DFT results

According to Meep, on r2SCAN with the gap of HSE06, monoclinic Ca3Mg2Al4Si4P2 in C2/m (gap: HSE06) has a mask's difference in best focus between two pitches of 13.6 nm and a contrast of the mask's dense lines of 92.0 %.
At the Boltzmann equation in r2SCAN+rVV10 level, monoclinic CsSbTe4 in P2_1/c (temperature: 300) shows a mean lattice thermal conductivity in r2SCAN with dispersion forces at 300 K of 0.43 W/(m K), a lattice thermal conductivity in its worst direction at 300 K by the Boltzmann equation in r2SCAN of 0.24 W/(m K), a ratio of the best direction's lattice thermal conductivity to the worst's at 300 K by the Boltzmann equation in r2SCAN of 2.57, a mean width of the phonons, as a share of their frequency, at 300 K by the Boltzmann equation in r2SCAN of 4.70 % and a share of the lattice thermal conductivity that is tunnelling between modes at 300 K by the Boltzmann equation in r2SCAN of 29.98 %.
At the r²SCAN level, orthorhombic Ti2WSi6 in C222 shows a bulk modulus of 178 GPa.
At the Boltzmann equation in PET-MAD, on a structure that the potential relaxed and DFT didn't, with Hg's mass set to 9 level, HgBe5Pd2Te8 in P-4m2 (temperature: 300, mass of: Hg, mass: 9.0) shows a share of the lattice thermal conductivity that is tunnelling between modes at 300 K by the Boltzmann equation in a learned potential, with one element's mass changed of 1.90 %, a share of the heat-carrying phonons' scattering that is by four-phonon collisions at 300 K by the Boltzmann equation in a learned potential, with one element's mass changed of 9.5 %, a free path beyond which half of the heat is carried at 300 K by the Boltzmann equation in a learned potential, with one element's mass changed of 33.0 nm, a lattice thermal conductivity along a at 300 K by the Boltzmann equation in a learned potential, with one element's mass changed of 9.39 W/(m K), a lattice thermal conductivity along b at 300 K by the Boltzmann equation in a learned potential, with one element's mass changed of 9.39 W/(m K) and a lattice thermal conductivity along c at 300 K by the Boltzmann equation in a learned potential, with one element's mass changed of 1.59 W/(m K).
At the r²SCAN level, tetragonal Ga2AlP3 in I-4m2 shows a shear modulus of 56 GPa and a Young's modulus of 138 GPa.
At the r2SCAN+rVV10 level, monoclinic InSi2P(41-2) surface in P2_1/m shows a surface energy of 1.21 J/m2.
According to r²SCAN, tetragonal TiNi6Be2Ga3 in P4mm has a bulk modulus of 180 GPa.
According to HSE, orthorhombic lithium niobate (LiNbO3) in P2_12_12 has a calculated band gap of 3.89 eV. In experiments on LiNbO3 (R3c), the optical gap is 3.83 eV (optical absorption).